DFT results

DFT-PBEsol predicts that HgTe (F-43m) has a calculated energy gap of 0.0 eV. In experiments on HgTe (F-43m), the band gap is 0.0 eV (zincblende, 298 K, zero-gap, direct).
PBE0@PBE gives a (110) surface slab of BaTe (approximately 10 Å thick, with Sr on the outermost Ba sites) a calculated energy gap of 3.1 eV.
HSE06@PBE predicts that a two-dimensional (2D) nanosheet of SnSSe (C2/m) (2L) has a calculated energy gap of 1.5 eV. In the lab, SnSSe (alloy, P-3m1) shows a band gap of 1.59 eV (nanostructure, diffuse reflectance).
DFT-HSE06 predicts that the (111) surface of Ba2Si (Fm-3m) (13.9 Å film) has a calculated energy gap of 0.5 eV.
rev-vdW-DF2 predicts that the (11-20) surface of ordered Ga0.5Al0.5N (P3m1) (film 9.4 angstroms in thickness) has a calculated energy gap of 2.3 eV.
HSE06@PBE gives Na2HF (P4/mmm) a calculated energy gap of 4.8 eV.
DFT-PBE predicts that Al2InNP2 (P3m1) has a calculated energy gap of 0.0 eV.
PBE0@PBE gives PdPtRb4C4 (P-3m1) a calculated energy gap of 3.0 eV.
TPSS gives YMn6Sn2Ge4 (P-6m2) a calculated energy gap of 0.0 eV.
DFT-HSE06 gives Cu2InScO4 (P-3m1) a calculated energy gap of 2.1 eV.
DFT (LDA) predicts that the (11-20) surface of ordered GaP0.5Sb0.5 (R3m) (film 4.0 angstroms in thickness) has a calculated energy gap of 1.4 eV.
HSE06@PBE predicts that a two-dimensional (2D) nanosheet of Sn3Se4S2 (P-1) (2L) has a calculated energy gap of 1.7 eV.
DFT (LDA) predicts that the (0 0 1) surface of ordered RuGe0.5Si0.5 (P21) (film 14.5 angstroms in thickness) has a calculated energy gap of 0.0 eV. In experiments on bulk RuGe0.5Si0.5 (alloy, P213), the band gap is 0.2 eV (electrical transport).
DFT-PBEsol predicts that the (10-10) surface of hcp Sc (P63/mmc) (film 11.4 angstroms in thickness) has a calculated energy gap of 0.0 eV. As measured, bulk Sc (P63/mmc) has a band gap of 0 eV (a metal, no gap).
PW91 gives a (001) film of AuSn4 (about 10 Å thick) a calculated energy gap of 0.0 eV.
PBE0@PBE predicts that the (11-20) surface of CdZnSSe (P3m1) (4.1 Å film) has a calculated energy gap of 4.2 eV. Measurements on Cd0.5Zn0.5S0.5Se0.5 (wurtzite, P63mc) find a band gap of 2.45 eV (film, 300 K, optical transmission).
HSE06@PBE predicts that BiSb3Se3Te3 (Cm) has a calculated energy gap of 0.5 eV.
DFT-HSE06 gives LiAg3I4 (P-43m) a calculated energy gap of 3.1 eV.
DFT-HSE06 gives the (10-10) surface of wurtzite MgO (P63mc) (5.7 Å film) a calculated energy gap of 4.4 eV. When bulk MgO (Fm-3m) is measured, the band gap is 7.8 eV (direct).
WC predicts that Sn3GeTe3Se (R3m) has a calculated energy gap of 0.0 eV.
DFT-PBE gives AgAl3 (Pm-3m) a calculated energy gap of 0.0 eV.
DFT-PBE predicts that Ni2Pt4GeSi5 (Pm) has a calculated energy gap of 0.0 eV.
HSE06@PBE gives a (110) surface slab of CdTe (~14 Å thick) a calculated energy gap of 2.0 eV.
DFT-PBE gives the (11-20) surface of PdRb2C2 (P-3m1) (film 8.0 angstroms in thickness) a calculated energy gap of 1.0 eV. Experiment gives PdRb2C2 (P-3m1) an optical gap of 2.77 eV (at the absorption edge's inflection point, at an unstated temperature, by diffuse reflectance, on a powder).